compound & symmetry & case & functional & remark & result & measured \\
\hline
Ge2Ga2O5 & P-3m1 & - & DFT-r2SCAN & doubtful: it includes the strain energy of another functional's geometry & E_f -1.21 eV per atom & - \\
hexagonal Pr₂O₃ & - & +2% equibiaxial strain in (101̄0) & LDA (VWN) & - & net magnetic moment μ 0.80 μB per atom & - \\
Mn₄Ir₃RhSi₄ & Pm & ε_[010] = -1.6%, uniaxial & DFT-PBE & - & a-axis lattice constant 6.064 Å; cell parameter along the b axis 3.787 Å; c-axis length 7.280 Å; density 10.05 g/cm3; mean distance to the closest neighbouring atom 2.445 Å; minimum distance from Ir to its nearest neighbors 2.347 Å & - \\
W₂MoO₉ & Cmmm & - & PET-OMAD-S (machine-learned potential) & - & bulk modulus B 173 GPa & - \\
ordered AlP₀.₅As₀.₅ & P4̄m2 & - & DFT-r2SCAN & - & average volume per atom 21.7 A^3/atom & - \\
Ge2C3 & R3m & on the lattice of Si2C3 & vdW-DF & doubtful: the k-mesh, or the interpolation on it, may be too coarse & density of states within about 0.2 eV of the Fermi energy 0.167 states/eV per atom & - \\
Ca₃Al & Fm3̄m & - & DFT-r2SCAN & - & average volume per atom 31.3 A^3/atom & - \\
NaBiO₂ & P4mm & under 5 GPa pressure & DFT-PBE & - & volume strain εV -14.29 % & - \\
LiCrSSe & Cm & - & DFT-PBEsol & - & electron effective mass m* 0.64 m_0 & - \\
beta-SrSi₂ & - & +0.75% equibiaxial strain in (001) & DFT-PBEsol & - & average volume per atom 22.5 A^3/atom & unstrained SrSi2 (I41/amd): volume 22.63 Å³/atom (diffraction) \\
GeSi₂N₄ & Pm & - & GFN1-xTB (tight binding) & - & hole eff. mass (directional harmonic avg.) 1.983 m_0 & - \\
Li3PS4 & I-42m & +2% uniaxial strain along [110], other dimensions held & DFT-PBEsol & - & lowest optical phonon frequency at Γ (imaginary shown as negative) 92.15 1/cm & - \\
SrDyMn₂O₅ & P4/nmm & - & PBE+U & - & average volume per atom 13.2 A^3/atom & - \\
InAlPSb & R3m & +2% equibiaxial strain in (0001) & DFT (LDA) & - & density of states within about 0.2 eV of the Fermi energy 0.055 states/eV per atom; strain-induced change in total energy 7.199 meV/atom; avg. in-plane stress (+ = tension) 2.171 GPa & - \\
AlB2-type HfB2 & P6/mmm & +2.4% biaxial strain in the (0001) plane & MACE-MPA-0 (machine-learned potential) & - & lowest optical phonon frequency at Γ (imaginary shown as negative) 363.1 1/cm & - \\
CoPtCu & I4mm & - & EAM (force field) & - & stiffness matrix element C44 84.63 GPa; Poisson's ratio (Voigt–Reuss–Hill average) 0.359; longitudinal sound speed in the polycrystalline material 4.130 km/s; speed of sound (shear waves, polycrystal) 1.939 km/s; Debye temperature (elastic) 281.8 K & - \\
ZnZrN₂ & Ima2 & - & DFT-PBEsol & doubtful & hole eff. mass (directional harmonic avg.) 0.774 m_0 & - \\
Co₃Ag & Pmmm & - & DFT-PBEsol & - & density of states within about 0.2 eV of the Fermi energy 1.120 states/eV per atom; ⟨vF⟩ 2.695 10⁵ m/s; spin polarization near the Fermi level -72.36 %; maximum site-projected spin moment 1.680 μ_B & - \\
HfPtSi & Pnma & +1.2% equibiaxial strain in (001) & DFT-PBEsol & - & strain-induced change in total energy 5.059 meV/atom; avg. in-plane stress (+ = tension) 4.257 GPa & - \\
GeSi₂O₆ & C222 & - & DFT-PBEsol & - & maximum first-shell bond length around silicon 1.620 Å & - \\
Ge7Si5 & P3m1 & -3% biaxial strain in the (10-10) plane & Tersoff (force field) & - & average volume per atom 20.6 A^3/atom & - \\
SmS & Fm-3m & - & DFT-PBEsol & - & density of states within about 0.2 eV of the Fermi energy 4.018 states/eV per atom; ⟨vF⟩ 0.528 10⁵ m/s; spin polarization near the Fermi level 95.68 %; maximum site-projected spin moment 5.465 μ_B & - \\
Co₂CdZnO₄ & Cm & - & DFT-PBEsol & not the ground state & density of states within about 0.2 eV of the Fermi energy 0.536 states/eV per atom; spin polarization near the Fermi level -95.22 %; maximum site-projected spin moment 2.594 μ_B & - \\
Al₄B₂N₃P₃ & P3m1 & - & rev-vdW-DF2 & - & density of states within about 0.4 eV of the Fermi energy 0.186 states/eV per atom & - \\